Simulation summary

[r²SCAN+D4] C14 Os₂Y: volume per atom = 17.8 Å³ per atom
[rVV10] rocksalt MnO (remark: without LO-TO splitting): ω_max(Γ) = 261 cm-1; vs lab value: highest zone-centre phonon = 293.6 cm⁻¹ (rhombohedrally distorted rock salt, type-II antiferromagnetic, single crystal, 4.3 K, inelastic neutron scattering)
[HSE06, corrected for spin-orbit coupling] 2H-SnS2 [P-3m1]: formation enthalpy = -0.43 eV atom⁻¹; vs lab value: formation enthalpy = -153.6 kJ/mol (298 K)
[vdW-DF2] B2 IrY: magnetic moment per atom = 0.00 μB/atom
[rev-vdW-DF2] AlSb [F-43m] (remark: without LO-TO splitting): ω_max(Γ) = 307 cm-1; vs lab value: highest zone-centre phonon = 319 cm⁻¹ (infrared reststrahlen reflectivity)
[PBE+U] calcite-type MnCO₃: theoretical lowest direct bandgap = 4.53 eV
[G₀W₀@r²SCAN] Al₃Sc₂Y₃O₁₂ garnet, on the r2SCAN structure: theoretical VBM–CBM gap = 7.04 eV; vs lab value: band gap = 6.0 eV (garnet, 298 K)
[DFT (PBE)] pyrochlore Ti₂Y₂O₇: elastic stiffness constant C33 = 332 GPa, elastic stiffness constant C44 = 92.7 GPa, elastic stiffness constant C66 = 92.7 GPa; vs lab value: C44 = 97.2 GPa (at room temperature, by resonant ultrasound spectroscopy, on a single crystal)
[HSE06 hybrid DFT] Ti3AlC2 [P63/mmc]: unit-cell parameter a = 3.056 angstrom, unit cell dimension c = 18.530 angstrom; vs lab value: a = 3.06, c = 18.66 Å (powder, X-ray diffraction)
[DFT-LDA] thortveitite-type Mn2P2O7 [C2/m]: unit-cell parameter a = 6.525 angstrom, lattice parameter b = 8.382 angstrom, unit cell dimension c = 4.503 angstrom, interaxial angle β = 102.66 degrees; vs lab value: a = 6.62, b = 8.578, c = 4.538 Å (powder, 296 K, X-ray diffraction, on the paper's own axes)
[revPBE+D3] antifluorite PbMg₂: unit-cell parameter a = 6.757 angstrom; vs lab value: a = 6.82 Å (fluorite type (C1))
[revTPSS] D88 Zr₅Si₃: volume per atom = 18.9 Å³ per atom; vs lab value: volume = 18.71 Å³/atom (diffraction)